According to GGA-PBEsol, Zn6WTeN8 [Pm] (+2.4% uniaxial strain along [001], other dimensions held) has a computed smallest direct gap of 1.230 eV.
According to r²SCAN, NiCuAl4 [Cmmm, No. 65] has a density of states within about 0.2 eV of the Fermi level of 0.331 states/eV per atom.
According to GGA-PBE, Sn3Si4Ge7 [R3m] (-0.8% biaxial strain in the (0001) plane) has a lattice constant a of 4.111 Å, a lattice constant c of 71.42 Å, a density of 4.655 g/cm³, a mean distance to the nearest neighbour of 2.490 Å, a shortest distance from Si to its first shell of neighbours of 2.412 Å and a longest distance from Si to its first shell of neighbours of 2.489 Å.
According to GGA-PBE, Lu2CoRu5B4 [Cmmm] (+1% biaxial strain in the (010) plane) has a density of states within about 0.4 eV of the Fermi level of 0.654 states/eV per atom.
At the r2SCAN+D3(BJ)-ATM level, Ga2Al2PAs3 [P-4m2, No. 115] (ε_biax = +1% in the (001) plane, all other strains zero) shows a computed smallest direct gap of 1.567 eV.
According to PBE+D3(BJ), CuAlCl4 [P2/m] has a density of 3.091 g/cm³, a mean distance to the nearest neighbour of 2.349 Å, a lattice constant a of 5.769 Å, a lattice constant b of 3.463 Å, a lattice constant c of 6.251 Å and a β of the conventional cell of 92.08 °.
According to GW (G0W0@PBE), hexagonal La2O3 [P-3m1] (+2% uniaxial strain along [0001]) has a computed smallest direct gap of 5.639 eV. Measurements on La2O3 (C-form, Ia-3) find an optical gap of 5.6 eV (film, onset of strong absorption, UV absorption edge).
At the PBE+D3(BJ) level, nickel thiophosphate [C2/m, No. 12] (+1% [100] uniaxial strain, lateral dimensions fixed) shows a net moment of 0.00 μB/atom.
At the SCAN level, a sheet of WTe2 shows an electron affinity of 3.61 eV.
According to HSE06@PBE, KSrHfBiO6 [F-43m, No. 216] (under biaxial strain of +2.25% in the (001) plane) has a computed band gap of 2.92 eV.
At the GGA-PBEsol level, Ni [Fm-3m] (-0.75% biaxial strain in the (001) plane) shows a net moment of 0.67 μB/atom. As measured, unstrained Ni (Fm-3m) has a saturation moment per atom of 0.606 μB (at absolute zero).
At the GGA-PBE level, Sc2InAl2N5 [R-3m] (+1% uniaxial strain along [0001]) shows an energy relative to the unstrained cell of 1.375 meV/atom and a uniaxial stress, positive in tension of 4.111 GPa.
According to AM05, Ge2N2O [Cmc2_1, No. 36] has a hole mass (harmonic mean over directions) of 1.545 m_e.
According to GGA-PBEsol, YInGa2O6 [R3, No. 146] (remark: doubtful) has a hole mass (harmonic mean over directions) of 3.073 m_e.
At the GGA-PBEsol level, a 2D sheet of GST124 (remark: doubtful) shows an ionization energy of 4.67 eV.
According to GGA-PBEsol, GaAlCO [P3m1, No. 156] has a volume of 12.0 Å³/atom.
At the GGA-PBEsol level, NbSiC2 [P3m1] shows a density of states within about 0.2 eV of the Fermi level of 0.226 states/eV per atom.
According to PET-OMat-S (machine-learned potential), sphalerite (zinc sulphide) has a volume of 20.2 Å³/atom. Measurements on ZnS (F-43m) find a volume of 19.78 Å³/atom (diffraction).
According to MACE-MPA-0 (machine-learned potential), Co4Ti3Al [Im-3m, No. 229] has an energy of formation of -0.47 eV/atom.
According to LDA, cubic GeTe [Fm-3m] has a volume of 25.5 Å³/atom. In the lab, GeTe (Fm-3m) shows a volume of 26.81 Å³/atom (diffraction).
At the PET-OMat-S (machine-learned potential) level, MgCd3O4 [Pm-3m, No. 221] shows a volume of 12.9 Å³/atom.
According to MEAM (force field), Ni3Pd [Cmmm, No. 65] (under an applied pressure of 4 GPa) has a volume of 12.0 Å³/atom.
According to HSE06@PBE, GeSiO4 [Cc, No. 9] (ε_biax = +2% in the (100) plane, all other strains zero) has a computed band gap of 6.54 eV.
According to rev-vdW-DF2, BN [F-43m] has a volume of 5.9 Å³/atom. As measured, BN (F-43m) has a volume of 5.91 Å³/atom (diffraction).